Calculated properties

Measurements on CaF2 (Fm-3m) find a smallest direct gap of 12.1 eV (far-UV reflectance). With sX-LDA, we obtain for Ni2In-type CaF$_{2}$ (P6$_{3}$/mmc) a computed smallest direct gap of 8.374 eV.

Calculations on Zn$_{2}$CaP$_{2}$ (P$\bar{3}$m1) (-1.5% (0001) biaxial strain) with HSE06@PBE yield a computed smallest direct gap of 2.164 eV.

With GW (G₀W₀@HSE06), we obtain for Rb2BeO2 (I4/mmm) (on the lattice of K2BeO2) a computed smallest direct gap of 5.642 eV.

With hybrid DFT (HSE06), we obtain for Cu$_{2}$LiSbS$_{4}$ (I$\bar{4}$2m) (with the lattice vectors of LiCu$_{2}$BiS$_{4}$) a computed smallest direct gap of 1.412 eV.

Calculations on Tl$_{2}$Al$_{2}$SSe$_{3}$ (P3m1) (-2% (0001) biaxial strain) with HISS yield a computed smallest direct gap of 1.793 eV, an energy relative to the unstrained cell of 7.730 meV/atom and a mean in-plane stress, positive in tension of -2.819 GPa.

Experimentally, unstrained HfO2 (monoclinic, P21/c) has a smallest direct gap of 5.61 eV (powder, 300 K, diffuse reflectance). With DD-RSH-CAM, we obtain for t-HfO$_{2}$ ([001] axis strained uniaxially by +4.5%) a computed smallest direct gap of 7.479 eV.

Calculations on YLiS$_{2}$ (P4/mmm) with evGW@r2SCAN yield a computed smallest direct gap of 2.365 eV.

Calculations on MgCd2S3 (P3m1) (-2% biaxial strain in the (0001) plane) with optB88-vdW yield a computed smallest direct gap of 1.362 eV.

Calculations on cubic CdO$_{2}$ with hybrid DFT (HSE06) yield a computed smallest direct gap of 3.087 eV.

Calculations on Cd4ZnS4Se (R3m) with LMBJ yield a computed smallest direct gap of 2.596 eV.

When unstrained Al2S3 (α, P61) is measured, the band gap is 4.1 eV (300 K). With DD-r2SCANH, we obtain for Al2S3 (I41md) (on the lattice of Ga2S3) a computed smallest direct gap of 5.303 eV.

Calculations on Ca$_{3}$Sb$_{2}$S$_{4}$Te$_{2}$ (R$\bar{3}$m) (under biaxial strain of +1.5% in the (0001) plane, other dimensions fixed) with HSE06+D3(BJ) yield a computed smallest direct gap of 1.331 eV, an energy relative to the unstrained cell of 4.556 meV/atom and a mean in-plane stress, positive in tension of 1.900 GPa.

Experimentally, MgO (Fm-3m) has a band gap of 7.8 eV. Calculations on MgO (Fm-3m) with hybrid DFT (HSE06) yield a computed smallest direct gap of 6.511 eV.

Calculations on Al$_{2}$RbKS$_{4}$ (Pm) with hybrid DFT (HSE06) yield a computed smallest direct gap of 4.427 eV.

Calculations on Sn$_{3}$Rh$_{3}$Zr$_{3}$Li$_{2}$Na (Imm2) (P = 6 GPa) with DFT (PBEsol) yield a computed smallest direct gap of 1.484 eV.

Calculations on Cd$_{3}$BeSe$_{2}$Te$_{2}$ (Cmm2) with hybrid DFT (HSE06) yield a computed smallest direct gap of 1.766 eV.

Calculations on ZnCd$_{3}$Se$_{3}$Te (Pm) (-1.6% (010) biaxial strain) with DFT (r2SCAN) yield a computed smallest direct gap of 1.233 eV.

Calculations on tetragonal SiS$_{2}$ (I$\bar{4}$2d) (-1.6% (001) biaxial strain) with evGW0@r2SCAN yield a computed smallest direct gap of 4.814 eV.

Calculations on Ga$_{4}$ZnP$_{4}$S (R3m) (+0.5% (11$\bar{2}$0) biaxial strain) with HSE12 yield a computed smallest direct gap of 2.666 eV.

With hybrid DFT (HSE06), we obtain for InLiRb$_{2}$Br$_{2}$Cl$_{4}$ (P$\bar{1}$) a computed smallest direct gap of 4.429 eV.

With hybrid DFT (HSE06), we obtain for BiSrBO$_{4}$ (C2/m) a computed smallest direct gap of 4.454 eV.

Calculations on Ag2ZnSnS4 (I-42m) (+1.5% biaxial strain in the (001) plane, other dimensions held) with GW (G₀W₀@r2SCAN) yield a computed smallest direct gap of 1.307 eV.

Calculations on CdCN$_{2}$ (R$\bar{3}$m) (+1% (0001) biaxial strain) with GW (G₀W₀@HSE06) yield a computed smallest direct gap of 4.202 eV.

With hybrid DFT (HSE06), we obtain for Zn$_{2}$MgSeTe$_{2}$ (P3m1) ([0001] axis strained uniaxially by +2.4%) a computed smallest direct gap of 1.442 eV.

In the lab, unstrained GaN (zincblende, F-43m) shows a band gap of 3.28 eV (0 K). With DD-r2SCANH, we obtain for zincblende GaN (+1.2% [110]/[001] shear strain) a computed smallest direct gap of 3.289 eV.

Calculations on Al$_{3}$InN$_{4}$ (P3m1) with WC yield a computed smallest direct gap of 1.482 eV.

Calculations on GeSi$_{2}$ (I4$_{1}$/amd) ([100] axis strained uniaxially by +1%) with hybrid DFT (HSE06) yield a computed smallest direct gap of 0.983 eV.

Calculations on LaCsS$_{2}$ (P6$_{3}$/mmc) with HISS yield a computed smallest direct gap of 4.010 eV.

With r2SCAN+rVV10, we obtain for PbCa$_{4}$O$_{5}$ (I4) (with the lattice vectors of Sr$_{4}$PbO$_{5}$) a computed smallest direct gap of 3.373 eV.

Calculations on Li2Be2PAs (P-6m2) with DFT (r2SCAN) yield a computed smallest direct gap of 2.213 eV.

Calculations on KLiS (P4/nmm) with hybrid DFT (HSE06) yield a computed smallest direct gap of 4.192 eV.

Calculations on TlCs$_{3}$F$_{4}$ (R3m) (+2% (0001) biaxial strain) with GW (G₀W₀@r2SCAN) yield a computed smallest direct gap of 7.324 eV.